Mo2NaO4 (P-1) by r2SCAN+U → calculated direct gap Eg^dir 1.46 eV
InF3 (indium trifluoride) (R-3c) by hybrid DFT (HSE06) → calculated direct gap Eg^dir 6.32 eV, density 4.33 g/cm³, formation energy with respect to competing phases -892 meV per atom; vs experiment: band gap 8.2 eV, density 4.39 g/cm³ (hexagonal, 298 K)
CuF6Fe (Pn-3) by r2SCAN+U → calculated direct gap Eg^dir 1.91 eV
beta-TaON (P21/c) by hybrid DFT (HSE06) → calculated direct gap Eg^dir 3.36 eV; vs experiment: smallest direct gap 2.67 eV (powder, optical)
CsRbO (F-43m) by hybrid DFT (HSE06) → calculated direct gap Eg^dir 1.34 eV
SnTe3Tl4 (R-3m) by hybrid DFT (HSE06) → calculated direct gap Eg^dir 0.58 eV
BaO6Pa2 (Fm-3m) by hybrid DFT (HSE06) → calculated direct gap Eg^dir 4.91 eV
Cl5SnTl3 (C2/m) by hybrid DFT (HSE06) → calculated direct gap Eg^dir 3.01 eV
AlP3Si (Pnma) by DFT (PBE) → calculated direct gap Eg^dir 1.28 eV
Al2AsCuSe2 (I-4m2) by hybrid DFT (HSE06) → calculated direct gap Eg^dir 1.83 eV
Cs5CuO2Se (P4/mmm) by hybrid DFT (HSE06) → calculated direct gap Eg^dir 2.10 eV
CoCuF6 (P-1) by r2SCAN+U → calculated direct gap Eg^dir 1.85 eV
CsF4Mn (Pbam) by DFT (r2SCAN) → calculated direct gap Eg^dir 1.59 eV
BCsLi2S3 (Pmmn) by DFT (r2SCAN) → calculated direct gap Eg^dir 2.72 eV
AgBr2 (P-1) by HSEsol → calculated direct gap Eg^dir 1.73 eV, density 5.18 g/cm³, formation energy with respect to competing phases 19 meV per atom
Na3FeO4 (sodium ferrate(V)) (Pmn21) by r2SCAN+U → calculated direct gap Eg^dir 1.08 eV
CsInLi (I-42m) by hybrid DFT (HSE06) → calculated direct gap Eg^dir 0.90 eV
ScAlO3 (P63/mmc) by r2SCAN+U → calculated direct gap Eg^dir 5.13 eV
InSrTe3Tl3 (Fmm2) by hybrid DFT (HSE06) → calculated direct gap Eg^dir 0.65 eV
O4UY (I41/amd) by r2SCAN+U → calculated direct gap Eg^dir 1.19 eV
Br6Ca2La (P21/m) by hybrid DFT (HSE06) → calculated direct gap Eg^dir 0.79 eV
F7LaZr (P21) by r2SCAN+rVV10 → calculated direct gap Eg^dir 7.10 eV
BaH2 (Fm-3m) by hybrid DFT (HSE06) → calculated direct gap Eg^dir 3.12 eV
BaCu2Te4Th (Cm) by HSEsol → calculated direct gap Eg^dir 1.29 eV, density 6.64 g/cm³, formation energy with respect to competing phases 8 meV per atom